formula, symmetry, system, theory, volume [Å³/atom], measured
MgHg₃ZnTe₅, "Imm2, no. 44", -, PET-OMAD-S (machine-learned potential), 33.0, -
ZrAg₅Sn₂, "Pmm2, no. 25", "biaxial ε∥ = -1%, (100) plane", LDA, 18.2, -
Fe₃CoNi, "Fmm2, no. 42", "biaxial ε∥ = -2.4%, (100) plane", GGA-PBEsol, 10.8, -
SiO₂ (silicon(IV) oxide), "P6₂22, no. 180", -, PBEsol+D3(BJ), 13.6, volume 13.23 Å³/atom (diffraction)
TiMoAl₆, "P4/mmm, no. 123", +2% uniaxial deformation along [001], LDA, 14.7, -
CsO3Cl, Pmn21, +4.5% biaxial strain in the (100) plane, LDA, 17.8, "unstrained CsO3Cl (R3m): volume 19.67 Å³/atom (298 K, diffraction)"
TaMo₃S₄Se₄, "P3m1, no. 156", "biaxial ε∥ = -1%, (0001) plane", rev-vdW-DF2, 19.2, -
FeCo₇, "P6̄m2, no. 187", "biaxial ε∥ = +1.6%, (0001) plane", SevenNet-l3i5 (machine-learned potential), 11.1, -
SiSe₂ (silicon(IV) selenide), "P3₁21, no. 152", "biaxial ε∥ = -1%, (0001) plane", RPBE, 27.9, unstrained SiSe2 (Ibam): volume 28.25 Å³/atom (diffraction)
Ge2SiN4, R3m, -, GGA-PBEsol, 9.4, -
Ta₃VN₄O₄, "Cm, no. 8", +1.5% uniaxial deformation along [010], RPBE, 13.5, -
TaMoC₂, "P3̄m1, no. 164", -, GGA-PBEsol, 10.9, -
CuBiS2, Pnma, +3% uniaxial strain along [100], PET-OMAD-S (machine-learned potential), 21.5, unstrained CuBiS2 (Pnma): volume 21.85 Å³/atom (diffraction)
zinc-blende GaP, F-43m, -, GFN1-xTB (tight binding), 22.5, volume 20.24 Å³/atom (diffraction)
Hf₂VC₃, "I4/mmm, no. 139", -, GGA-PBEsol, 11.2, -
Fe₄AlGaO₈, "F4̄3m, no. 216", -, GGA-PBEsol, 10.2, -
Pt3IrSi4, Cm, -1.5% uniaxial strain along [001], r²SCAN, 14.7, -
AlB₂P₃, "R32, no. 155", -, PET-OMAD-S (machine-learned potential), 14.6, -
YGaO₃, "R3̄, no. 148", "ordered, space group R3̄, 43% unlike pairs", r²SCAN, 12.6, -
Pb₂SnMg₂S₅, "R3m, no. 160", -, PET-MAD-S 1.6 (machine-learned potential), 22.6, -
β-mercury(I) molybdate, "P2₁/c, no. 14", +1.6% uniaxial deformation along [001], PET-OMat-S+D3(BJ) (machine-learned potential), 18.3, -
β-nickel monoaluminide, -, external pressure of 8 GPa, r²SCAN, 11.2, NiAl (Pm-3m) at ambient pressure: volume 11.96 Å³/atom (diffraction)
B2NP, C2/m, at 1 GPa, PBE+D3(BJ), 11.6, -
Ag₂CrMn₃O₈, "R3̄m, no. 166", -, PBE+U, 12.0, -
SnO₂ (tin(IV) oxide), "P6₂22, no. 180", -, r²SCAN, 22.9, SnO2 (P42/mnm): volume 11.92 Å³/atom (diffraction)
PbRhAs2, R3m, at 4 GPa, GGA-PBEsol, 23.7, -
cristobalite-type boron orthophosphate, -, -, r²SCAN, 10.5, volume 10.38 Å³/atom (diffraction)
In₃GaAl₂P₆, "P3m1, no. 156", -, PET-OMat-S+D3(BJ) (machine-learned potential), 22.8, -
HfFe₆Ga₆, "Immm, no. 71", "biaxial ε∥ = +1.5%, (001) plane", LDA, 13.0, -
Hg3SeTe2, P3m1, -2.4% uniaxial strain along [0001], Stillinger-Weber (force field), 31.5, -
TiTaRu₂, "P4/mmm, no. 123", -, GGA-PBE, 15.2, -
Na₄Au₃, "Cmmm, no. 65", "biaxial ε∥ = -0.5%, (001) plane", MACE-MPA-0 (machine-learned potential), 22.1, -